{"formula": "cubic EuO", "sg": "#225", "xc": "B3LYP", "Debye temperature [K]": 346, "expt.": "Debye temperature 350 K (single crystal, from elastic constants, from ultrasonic elastic constants at 78 K)"}
{"formula": "cubic Al2Ca3Si3O12", "sg": "#230", "xc": "revTPSS", "isotropic modulus of rigidity [GPa]": 102, "polycrystalline elastic modulus E [GPa]": 252, "ν_iso": 0.240, "elastic constant C11 [GPa]": 306, "elastic constant C12 [GPa]": 88.7, "elastic constant C13 [GPa]": 88.7, "expt.": "shear modulus 104 GPa (garnet), Poisson's ratio 0.24 (grossular, isotropic mean value for mineral), C11 321.7 GPa (grossular, garnet, single crystal, 298 K, 99 mol% grossular), C12 91.2 GPa (grossular, garnet, single crystal, 298 K, 99 mol% grossular)"}
{"formula": "211 MAX phase AlTi2C", "xc": "DFT-LDA", "isotropic modulus of rigidity [GPa]": 124, "polycrystalline elastic modulus E [GPa]": 292, "ν_iso": 0.182, "elastic constant C11 [GPa]": 332, "elastic constant C12 [GPa]": 70.4, "elastic constant C13 [GPa]": 69.7, "expt.": "shear modulus 119 GPa (polycrystal, 298 K, resonant ultrasound spectroscopy), Young's modulus 277 GPa (MAX phase), Poisson's ratio 0.169 (300 K, resonant ultrasound spectroscopy)"}
{"formula": "tetragonal WOCl4", "sg": "#79", "xc": "vdW-DF2", "remark": "without LO-TO splitting", "highest Γ-point phonon frequency [cm⁻¹]": 774}
{"formula": "Mo", "sg": "Im-3m", "xc": "BLYP", "magnetic moment per atom [Bohr magnetons per atom]": 0.00}
{"formula": "CsYZnSe3", "sg": "Cmcm", "xc": "optB86b-vdW", "calculated Eg [eV]": 2.10, "expt.": "band gap 2.29 eV ((001) face, optical)"}
{"formula": "BiMn2O5", "sg": "Pbam", "xc": "r2SCAN+U", "Mn spin moment [μB]": 3.31}
{"formula": "inverse spinel Fe2NiO4", "sg": "#74", "xc": "r2SCAN0", "remark": "without LO-TO splitting", "highest Γ-point phonon frequency [cm⁻¹]": 748, "expt.": "Fe2NiO4 (inverse spinel, Fd-3m): highest zone-centre phonon 704 cm⁻¹ (single crystal, 300 K, polarized Raman spectroscopy)"}
{"formula": "orthorhombic In4Ba5Te4S7", "sg": "#44", "xc": "GGA-PBEsol", "volume [A^3/atom]": 30.8, "expt.": "volume 31.43 Å³/atom (293 K, diffraction)"}
{"formula": "α-Ta2C", "xc": "r2SCAN-L", "cell length a [angstrom]": 3.118, "lattice constant c [angstrom]": 4.955, "expt.": "a = 3.091 Å (α, hexagonal)"}
{"formula": "cubic Bi4Ge3O12", "sg": "#220", "xc": "r²SCAN", "bulk modulus K [GPa]": 58}
{"formula": "marcasite-type OsP2", "sg": "#58", "xc": "r²SCAN", "volume [A^3/atom]": 14.8, "expt.": "volume 14.45 Å³/atom (120 K, diffraction)"}
{"formula": "rock-salt SnTe", "sg": "#225", "xc": "r2SCAN+D4", "elastic constant C33 [GPa]": 133, "elastic constant C44 [GPa]": 18.3, "elastic constant C66 [GPa]": 18.3, "expt.": "C44 9.7 GPa (rock salt, 293 K)"}
{"formula": "alpha-IrLi2O3", "sg": "#12", "xc": "r2SCAN0", "volume [A^3/atom]": 9.0}
{"formula": "FeB-type PtY", "xc": "revTPSS", "volume [A^3/atom]": 21.7}
{"formula": "ferruccite (NaBF4)", "xc": "r²SCAN", "ΔEf [eV atom⁻¹]": -3.18, "expt.": "formation enthalpy -1844.7 kJ/mol (298 K)"}
{"formula": "tetragonal LaC2", "sg": "#139", "xc": "B3LYP", "cell length a [angstrom]": 4.009, "lattice constant c [angstrom]": 6.589, "expt.": "a = 3.935, c = 6.571 Å (α, tetragonal CaC2 type)"}
{"formula": "wolframite-type WMgO4", "case": "using the r²SCAN-relaxed structure", "xc": "G0W0 and the Bethe-Salpeter equation, for the lowest exciton, which may be dark or indirect", "calculated optical bandgap [eV]": 4.33, "expt.": "band gap 4.95 eV (77 K, excitation threshold of thermally stimulated luminescence)"}
{"formula": "Heusler Ni2TiGa", "sg": "Fm-3m", "xc": "PBE+D3", "volume [A^3/atom]": 12.3, "expt.": "volume 12.71 Å³/atom (diffraction)"}
{"formula": "Heusler SnMnNi2", "xc": "vdW-DF-cx", "Ni spin moment [μB]": 0.24, "Mn spin moment [μB]": 3.47}
{"formula": "Ca5(BO3)3F", "sg": "Cm", "xc": "r2SCAN+D4", "calculated Eg [eV]": 4.95}
{"formula": "cubic SiP2O7", "sg": "#205", "xc": "PBE+D3", "volume [A^3/atom]": 11.4, "expt.": "SiP2O7 (P21/c): volume 11.01 Å³/atom (diffraction)"}
{"formula": "cubic Y2O3", "sg": "#206", "xc": "optB86b-vdW", "isotropic modulus of rigidity [GPa]": 65.0, "polycrystalline elastic modulus E [GPa]": 170, "ν_iso": 0.306, "elastic constant C11 [GPa]": 215, "elastic constant C12 [GPa]": 111, "elastic constant C13 [GPa]": 111, "expt.": "shear modulus 67 GPa, Young's modulus 175 GPa (298 K), Poisson's ratio 0.29 (Raytran commercial grade), C11 223.6 GPa (single crystal, 295 K, Brillouin spectroscopy), C12 101 GPa (cubic, single crystal, 298 K)"}
{"formula": "anti-ReO3 Cu3N", "xc": "HSEsol", "remark": "without LO-TO splitting", "highest Γ-point phonon frequency [cm⁻¹]": 692, "expt.": "Cu3N (cubic anti-ReO3, Pm-3m): highest zone-centre phonon 629.1 cm⁻¹ (film, FTIR reflectivity and transmissivity)"}
{"formula": "hcp Ru", "sg": "P63/mmc", "xc": "GGA-PBE", "bulk modulus K [GPa]": 314, "expt.": "bulk modulus 320.8 GPa (hcp)"}
{"formula": "perovskite NiKF3", "sg": "#221", "xc": "rev-vdW-DF2", "Ni spin moment [μB]": 1.52, "expt.": "ordered moment 2.2 μB (perovskite, for Ni)"}
{"formula": "CdCl2-type NiI2", "sg": "#166", "xc": "r2SCAN+U+rVV10, with HSE06's ε∞", "static dielectric constant": 7.2, "expt.": "static permittivity 6.2 (along c, infrared reflectivity)"}
{"formula": "hexagonal Fe2P", "xc": "DFT-LDA", "bulk modulus K [GPa]": 278, "expt.": "bulk modulus 165 GPa (powder)"}
{"formula": "hexagonal Ni12Yb2P7", "sg": "#174", "xc": "revPBE+D3", "magnetic moment per atom [Bohr magnetons per atom]": 0.00}
{"formula": "zinc-blende CdS", "sg": "F-43m", "xc": "GGA-PBE", "calculated direct band gap [eV]": 1.04, "expt.": "band gap 2.42 eV (sphalerite, 298 K)"}
{"formula": "wurtzite CuH", "xc": "GGA-PBE", "cell length a [angstrom]": 2.861, "lattice constant c [angstrom]": 4.575, "expt.": "a = 2.893, c = 4.614 Å (diffraction)"}
{"formula": "alpha-WC", "xc": "SCAN", "isotropic modulus of rigidity [GPa]": 294, "polycrystalline elastic modulus E [GPa]": 715, "ν_iso": 0.213, "elastic constant C11 [GPa]": 740, "elastic constant C12 [GPa]": 256, "elastic constant C13 [GPa]": 189, "expt.": "shear modulus 282 GPa (hexagonal), Young's modulus 696 GPa (simple hexagonal), Poisson's ratio 0.22 (298 K), C11 720 GPa (single crystal), C12 254 GPa (single crystal, ultrasonic pulse-echo), C13 267 GPa (single crystal)"}